DFT results

γ-MgH2 (Pbcn), +0.8% uniaxial strain along [010]
functional: r2SCAN meta-GGA
volume per atom: 9.8 Å^3/atom
experimental value: unstrained MgH2 (P42/mnm): volume 10.27 Å³/atom (diffraction)